Simulation summary

Fe₅Co₂Al₇ in #65 by DFT (r2SCAN) -> total magnetic moment per atom 0.0 Bohr magnetons per atom
BiScTe₃ in #70 by r²SCAN+rVV10 -> formation energy -0.8 eV/atom
AgGaS2 in Fd-3m by DFT (r2SCAN) -> incompressibility 90 GPa [experimental value: AgGaS2 (I-42d): bulk modulus = 60 GPa (give or take 8, by high-pressure x-ray diffraction)]
Fe4CoBe20Al5 in I-4 by DFT (r2SCAN) -> incompressibility 141 GPa
ScHf₅Nb₂Mn₈Fe₃ in #187 by DFT (r2SCAN) -> incompressibility 104 GPa
CaMgO2 in Pmn21 by DFT (r2SCAN) -> calculated minimum vertical gap between the valence and conduction bands 4.02 eV
Sr3RhO5 in Pmc21 by DFT (r2SCAN) -> mass density 5.10 g/cm³, energy relative to competing phases 251 meV per atom, cohesive energy 4.93 eV/atom
GaReI₆ in #160 by r²SCAN+rVV10 -> calculated E_gap 1.0 eV